Calculated properties

WC predicts that orthorhombic F6LiMg2Na (Amm2) (biaxially strained by -2% in the (100) plane) has a theoretical minimum direct energy gap of 7.352 eV. DFT-HSE06 gives InBAlN3 (P21) a theoretical energy band gap of 3.60 eV. PET-MAD-S 1.6 (machine-learned potential) gives tetragonal GeN8Si5 (I-4) a formation energy of -1.03 eV/atom. DFT-PBE gives orthorhombic FeLi2O3 (Cmc21) a theoretical energy band gap of 0.36 eV. DFT-r2SCAN predicts that cubic AuMn (Pm-3m) (remark: not the ground state) has a volume of 16.6 Å³ per atom. r2SCAN+rVV10 predicts that tetragonal HfO5W (I4mm) has a theoretical minimum direct energy gap of 1.868 eV. DFT-PBEsol gives monoclinic AlGa3In2P6 (Cm) (uniaxially strained by +3% along [010], zero transverse strain) an average nearest-neighbor distance of 2.404 Å, a shortest In–X distance (X in the first shell) of 2.533 Å and a distance from In to its farthest first-shell neighbor of 2.561 Å. DFT-r2SCAN predicts that D022 NbPd3 (I4/mmm) (biaxially strained by -1.2% in the (100) plane) has a unit cell dimension c of 7.933 Å, a density of 11.29 g cm⁻³, an average nearest-neighbor distance of 2.762 Å, a shortest Pd–X distance (X in the first shell) of 2.761 Å, a distance from Pd to its farthest first-shell neighbor of 2.809 Å and an out-of-plane strain normal to (100) of 1.499 %. When unstrained NbPd3 (I4/mmm) is measured, a = 3.895, c = 7.913 Å (diffraction). DFT-r2SCAN predicts that orthorhombic Si8Ti2VZr (Amm2) has a theoretical energy band gap of 0.00 eV. DFT-r2SCAN gives monoclinic CHf2N3V2 (C2/m) (biaxially strained by +3% in the (100) plane) a distance from V to its farthest first-shell neighbor of 2.339 Å and an out-of-plane strain normal to (100) of -1.851 %. DFT (LDA) gives monoclinic C5Mo6 (C2/m) a mean Mo-site bond distance (CN = 5) of 2.133 Å. revPBE predicts that L10 CoPt (P4/mmm) has a net spin moment of 1.12 Bohr magnetons per atom. In experiments on CoPt (P4/mmm), the net moment is 1.2 μB/atom. PET-MAD-S 1.6 (machine-learned potential) predicts that ZnS (F-43m) (on the lattice of ZnSe) has a Hill shear modulus of 30.96 GPa, a modulus of elasticity (Hill average) of 73.36 GPa, an elastic stiffness constant C11 of 68.68 GPa, an elastic stiffness constant C12 of 23.82 GPa and an elastic stiffness constant C44 of 38.42 GPa. Measurements on unstrained ZnS (F-43m) find a Young's modulus of 74.5 GPa (Cleartran grade). Measurements on unstrained ZnS (cubic, F-43m) find a C11 of 104.6 GPa (293 K). Measurements on unstrained ZnS (sphalerite, F-43m) find a C44 of 46.13 GPa (298 K). Measurements on unstrained ZnS (zincblende, F-43m) find a C12 of 65.3 GPa (300 K). Measurements on unstrained ZnS (β, F-43m) find a shear modulus of 31.2 GPa. DFT-r2SCAN gives cubic HfNiSi (F-43m) a volume of 15.8 Å³ per atom. DFT-r2SCAN predicts that tetragonal CdPtSeTe (P4/mmm) has a density of 9.592 g cm⁻³, an average nearest-neighbor distance of 2.790 Å, a lattice parameter a of 3.945 Å, a unit cell dimension c of 5.718 Å and a mean Cd-site bond distance (CN = 6) of 2.813 Å. MACE-MPA-0+D3(BJ) (machine-learned potential) gives rhombohedral Li2NbO6Ta (R-3) (uniaxial [0001] strain of +1.5%) a volume of 10.8 Å³ per atom.